DFT results

- BaCoWO6 (space group P312, #149): r2SCAN+U maximum local magnetic moment 1.00 Bohr magnetons, net magnetization 0.00 T, energy of the lowest non-ferromagnetic order relative to the ferromagnetic state -1 meV per magnetic atom
- Sr2EuSnS4 (space group P4/mmm, #123): r2SCAN meta-GGA maximum local magnetic moment 6.82 Bohr magnetons, net magnetization 0.00 T, energy of the lowest non-ferromagnetic order relative to the ferromagnetic state -3 meV per magnetic atom
- K4CrAsP2 (space group I4/m, #87): r2SCAN+rVV10 maximum local magnetic moment 2.63 Bohr magnetons, net magnetization 0.11 T, absolute spin polarisation at the Fermi level 100 %, energy of the lowest non-ferromagnetic order relative to the ferromagnetic state 26.2 meV per magnetic atom
- NbCo2Au (space group Fm-3m, #225): r2SCAN+rVV10 maximum local magnetic moment 1.76 Bohr magnetons, net magnetization 0.00 T, absolute spin polarisation at the Fermi level 0.0 %, energy of the lowest non-ferromagnetic order relative to the ferromagnetic state -151 meV per magnetic atom
- Tl3Mn4F13 (space group I4/mmm): r2SCAN meta-GGA maximum local magnetic moment 4.14 Bohr magnetons, net magnetization 0.00 T, energy of the lowest non-ferromagnetic order relative to the ferromagnetic state -4 meV per magnetic atom
- UTiSi (space group P4/nmm, #129): r2SCAN+rVV10 (remark: the magnetic order is undecided) maximum local magnetic moment 2.46 Bohr magnetons, net magnetization 0.53 T, absolute spin polarisation at the Fermi level 65 %, energy of the lowest non-ferromagnetic order relative to the ferromagnetic state 2.3 meV per magnetic atom
- Cd2Mn3O8 (space group R-3m, #166): DFT (PBEsol) maximum local magnetic moment 2.42 Bohr magnetons, net magnetization 0.00 T, energy of the lowest non-ferromagnetic order relative to the ferromagnetic state -2 meV per magnetic atom
- FeGaO3 (space group Pc): r2SCAN meta-GGA maximum local magnetic moment 3.79 Bohr magnetons, net magnetization 0.00 T, energy of the lowest non-ferromagnetic order relative to the ferromagnetic state -136 meV per magnetic atom; vs experiment: FeGaO3 (Pna21): ordered moment 3.9 μB (for Fe, Fe1 site); FeGaO3 (orthorhombic Pc2_1n, Pna21): saturation moment per atom 0.09 μB (ceramic, 5 K, vibrating sample magnetometry)
- MoICl6 (space group C2/m): r2SCAN+U+rVV10 maximum local magnetic moment 2.05 Bohr magnetons, net magnetization 0.00 T, energy of the lowest non-ferromagnetic order relative to the ferromagnetic state -8 meV per magnetic atom
- Na2FeCl2F4 (space group C2/m): r2SCAN+U maximum local magnetic moment 4.00 Bohr magnetons, net magnetization 0.00 T
- Rb3Gd2O5 (space group P2/m): r2SCAN meta-GGA maximum local magnetic moment 6.86 Bohr magnetons, net magnetization 0.00 T, energy of the lowest non-ferromagnetic order relative to the ferromagnetic state -4 meV per magnetic atom
- Mn8Co3Ni2Pd3 (space group Pm-3m, #221): r2SCAN meta-GGA maximum local magnetic moment 3.69 Bohr magnetons, net magnetization 2.06 T, absolute spin polarisation at the Fermi level 44 %, energy of the lowest non-ferromagnetic order relative to the ferromagnetic state 109.8 meV per magnetic atom
- Sm6MoTe2 (space group P-62m, #189): r2SCAN meta-GGA (remark: 4f moments left out) maximum local magnetic moment 0.22 Bohr magnetons, net magnetization 0.08 T, absolute spin polarisation at the Fermi level 41 %, energy of the lowest non-ferromagnetic order relative to the ferromagnetic state -8 meV per magnetic atom
- Gd2LuPt2 (space group P4/mbm): r2SCAN meta-GGA maximum local magnetic moment 7.13 Bohr magnetons, net magnetization 0.00 T, absolute spin polarisation at the Fermi level 0.0 %, energy of the lowest non-ferromagnetic order relative to the ferromagnetic state -27 meV per magnetic atom
- LiNi2O4 (space group P4_122, #91): r2SCAN+U maximum local magnetic moment 0.94 Bohr magnetons, net magnetization 0.18 T, energy of the lowest non-ferromagnetic order relative to the ferromagnetic state 149 meV per magnetic atom
- BaMn2SbP (space group I4mm): r2SCAN meta-GGA maximum local magnetic moment 3.87 Bohr magnetons, net magnetization 0.00 T, energy of the lowest non-ferromagnetic order relative to the ferromagnetic state -392 meV per magnetic atom